Ba2HgTe2F2 (P-4m2) by SevenNet-0 (machine-learned potential) (remark: without LO-TO splitting) => highest Γ-point phonon frequency 226 cm^-1
CsCd2BO3BrCl (R3, No. 146) by Hartree-Fock => elastic stiffness coefficient c33 27.70 GPa, elastic stiffness coefficient c44 4.86 GPa, VRH Poisson's ratio 0.334, polycrystalline longitudinal sound velocity 3.448 km/s, transverse elastic wave velocity in the polycrystal 1.722 km/s, Debye characteristic temperature from elastic data 185.2 K
MoPtAl2 (P4/mmm, No. 123) by HISS => average DOS within approximately ±0.2 eV of the Fermi level 0.168 states/eV per atom, mean Fermi speed 6.475 10⁵ m/s, VRH Poisson's ratio 0.300, polycrystalline longitudinal sound velocity 5.801 km/s, transverse elastic wave velocity in the polycrystal 3.102 km/s, Debye characteristic temperature from elastic data 423.2 K
chalcopyrite AgAlSe2 by HSE => unit-cell parameter a 6.011 angstrom, cell parameter along the c axis 10.98 angstrom, density ρ 4.901 g/cc, average nearest-neighbor distance ⟨dNN⟩ 2.468 angstrom, mean Se–neighbor distance (4 nearest neighbors) 2.537 angstrom [experiment: a = 5.968 Å, density = 5.07 g/cm³ (chalcopyrite, X-ray)]
Pb2Si3 (C2/m) by r²SCAN => mean atomic volume 27 Å3/atom
ReB (Pnma, No. 62) by optB88-vdW => theoretical Eg 0.0 eV
ZrSe2 (R-3m), -1.5% biaxial strain in the (0001) plane by HSE06+D3 => theoretical minimum direct energy gap 1.795 eV, strain energy Es 4.913 meV/atom, average in-plane normal stress (+ tensile, − compressive) -2.081 GPa [experiment: unstrained ZrSe2 (P-3m1): smallest direct gap = 1.61 eV]
H2SO4 (C2/c, No. 15), at a pressure of 6 GPa by HSE06+D3(BJ) => theoretical Eg 9.0 eV
W8NbMo (P-1), -3% biaxial strain in the (001) plane by r²SCAN (remark: without LO-TO splitting) => highest Γ-point phonon frequency 286 cm^-1
La3YAg4Te8 (P1) by GGA-PBEsol => formation energy per atom -0.9 eV/atom
LiMgHgSb (F-43m, No. 216) by PET-OMat-S (machine-learned potential) => Hill shear modulus 15.25 GPa, polycrystalline Young's modulus (Hill) 40.83 GPa, elastic stiffness coefficient c11 77.90 GPa, elastic stiffness coefficient c12 24.40 GPa, elastic stiffness coefficient c44 10.27 GPa, VRH Poisson's ratio 0.339
SrPdF6 (Fm-3m), +1% biaxial strain in the (001) plane by PET-MAD-S 1.6 (machine-learned potential) => lowest optical-branch frequency at the BZ center (negative for an imaginary mode) -89.53 cm^-1
LaY2Rh3C6 (C2, No. 5) by SG4 => theoretical Eg 0.0 eV
ZrMoSe3Te (P3m1), at 1 GPa by r²SCAN+rVV10 => mean atomic volume 23 Å3/atom
Rb2Ag2SeTe (P-6m2, No. 187), biaxially strained by -3% in the (10-10) plane by LDA => strain energy Es 9.591 meV/atom, average in-plane normal stress (+ tensile, − compressive) -1.855 GPa
anti-Ruddlesden-Popper Ca4Sb2O (I4/mmm) by DD-RSH-CAM => theoretical Eg 1.6 eV
LaLuFe2O6 (R32) by LAK => maximum local spin moment 4.193 μ_B
SrCuIn2Sn (I4mm, No. 107), fixed SrAgIn2Sn cell by LDA => average DOS within approximately ±0.2 eV of the Fermi level 0.230 states/eV per atom
TaNi6Cd (P4/mmm, No. 123), fixed TaNi6In cell by r²SCAN+rVV10 => average DOS within approximately ±0.2 eV of the Fermi level 0.832 states/eV per atom
K2CdZrO4 (I-4, No. 82) by GGA-PBEsol => average electron effective mass 0.57 m_e
Hf2PdIn (P4/mmm) by PET-OMat-S (machine-learned potential) => mean atomic volume 20 Å3/atom
NaTaN2 (R-3m, No. 166) by GGA-PBEsol => unit-cell parameter a 3.111 angstrom, cell parameter along the c axis 16.92 angstrom, density ρ 8.146 g/cc, average nearest-neighbor distance ⟨dNN⟩ 2.200 angstrom [experiment: a = 3.139, c = 16.925 Å]
TaAgAl (I4mm, No. 107), fixed TaPtAl cell by r²SCAN => bulk resistivity at room temperature 26 micro-ohm cm
CaOBr (C2/m, No. 12) by MACE-MPA-0+D3(BJ) (machine-learned potential) (remark: without LO-TO splitting) => highest Γ-point phonon frequency 968 cm^-1